## Sr3LaP3 in #5
DFT-HSE06 results
calculated direct gap Eg^dir: 1.65 eV

## LuTl2 in Cmmm
DFT-r2SCAN results
ΔHf: -0.24 eV/atom

## NaClO4·H2O in #33, start: r²SCAN
G0W0@r2SCAN results
minimum direct gap from r²SCAN-based G₀W₀: 10.04 eV
lowest direct bandgap relative to the fundamental bandgap (one-shot GW from r2SCAN): 0.02 eV

## A-site-ordered perovskite YCu3Cr4O12
DFT-r2SCAN results
ΔHf: -2.03 eV/atom

## LuSBr in #14
DFT-r2SCAN results
volumetric mass density: 6.44 g/cc
formation energy with respect to competing phases: 75 meV atom⁻¹
cohesive energy: 5.03 eV/atom
lab value: LuSBr (FeOCl type, Pmmn): density = 5.67 g/cm³ (X-ray density)

## MnAuF5 in #15
r2SCAN+U results
calculated band gap Eg: 0.00 eV

## K2PtTe2 in #71
DFT-r2SCAN results
ΔHf: -0.97 eV/atom

## Sr2Cu(PO4)2 in #12
DFT-PBEsol results
bandwidth W of the frontier d manifold: 0.65 eV
largest transfer integral within the frontier d-band manifold: 0.137 eV
frontier d-level spread: 0.00 eV

## Li2MgSiS4 in Pmn21
DFT-PBE results
magnetic moment: 0.00 Bohr magnetons per atom

## KInI4 in #82
DFT-r2SCAN results
magnetic moment: 0.00 Bohr magnetons per atom

## TlW6Br9Cl4 in Imm2
G0W0 with spin-orbit coupling results
calculated band gap Eg: 3.07 eV

## Y2Te3 in C2/m
r2SCAN+rVV10 results
volume per atom: 34.9 Å^3/atom

## CoVAs2O6 in #91
r2SCAN+U results
ΔHf: -1.61 eV/atom

## K4Cu4O5 in #139
the learned potential PET-MAD, at its own relaxed structure and not DFT's results
volume V from ML-potential-only geometry optimization: 18.41 Å^3/atom
ML-potential formation energy at its own relaxed geometry: -0.980 eV/atom
ML-predicted energy above hull at the ML-relaxed geometry: 144 meV atom⁻¹

## ScNbAs2 in #194, NSP calculation
DFT-r2SCAN results
volumetric mass density: 6.31 g/cc
cohesive energy: 5.11 eV/atom
DOS(EF): 0.08 per eV per atom

## Li2TaNbO4 in #187
DFT-r2SCAN results
calculated direct gap Eg^dir: 1.78 eV

## MnTcO3 in R3c
PBE+U results
energy of the lowest non-altermagnetic order relative to the lowest altermagnetic order: 83.1 meV per magnetic atom
average altermagnetic (AM) splitting of opposite-spin bands: 0.038 eV
maximum altermagnetic spin splitting: 0.20 eV

## SrAlPbH in #129
r2SCANh results
magnetic moment: 0.00 Bohr magnetons per atom

## MgMn2N2 in P42/nmc
DFT-r2SCAN results
magnetic moment: 0.00 Bohr magnetons per atom

## Ca2Mn2AsCl5 in #164
r2SCAN+U+rVV10 results
largest atomic magnetic moment: 4.51 μB
saturation magnetisation μ_0M_s: 0.00 T

## FeV2O7 in #15
r2SCAN+U results
volumetric mass density: 2.90 g/cc

## NbBeAlH8 in P-42m
DFT-r2SCAN results
ΔHf: 0.11 eV/atom

## CsMnCl4 in #127
r2SCAN+U results
largest atomic magnetic moment: 3.82 μB
saturation magnetisation μ_0M_s: 0.00 T
lowest energy among non-FM spin configurations, referenced to FM: -4 meV per magnetic atom

## SnSe in #186
DFT-r2SCAN results
ΔHf: -0.39 eV/atom
lab value: SnSe (Pnma): formation enthalpy = -89.96 kJ/mol, or -0.4662 eV/atom